[PET-OMat-S (machine-learned potential)] orthorhombic SmLaRh₂Cu₂ (Imm2, orthorhombic): V/N = 18 Å^3/atom
[PBE+D3(BJ)-ATM] hexagonal LiAg₃ (P6₃/mmc, hexagonal): density of states at the Fermi level = 0.318 states/eV per atom
[LDA] orthorhombic In₃Sn (Cmmm, orthorhombic), biaxially strained by +0.75% in the (010) plane (remark: without LO-TO splitting): maximum zone-center phonon frequency (no LO-TO splitting) = 117 1/cm
[GW (G0W0@PBE)] HfZrS4 (P-3m1), -2.4% uniaxial strain along [1-100], other dimensions held: theoretical minimum direct band gap = 2.313 eV
[LDA] GeO2 (C2221): V/N = 15 Å^3/atom; vs observed: GeO2 (P42/mnm): volume = 9.20 Å³/atom (diffraction)
[r2SCAN] Mg2CdZnO4 (C2/m) (remark: doubtful: it includes the strain energy of another functional's geometry): ΔE_f = -2.2 eV atom⁻¹
[PBE+D3(BJ)] Sb2Te3 (Pnma): V/N = 32 Å^3/atom; vs observed: Sb2Te3 (R-3m): volume = 31.24 Å³/atom (diffraction)
[r2SCAN] orthorhombic CdGeAs₂ (Aem2, orthorhombic), biaxially strained by +0.8% in the (100) plane: theoretical band gap = 0.0 eV; vs observed: unstrained CdGeAs2 (I-42d): band gap = 0.53 eV (0 K)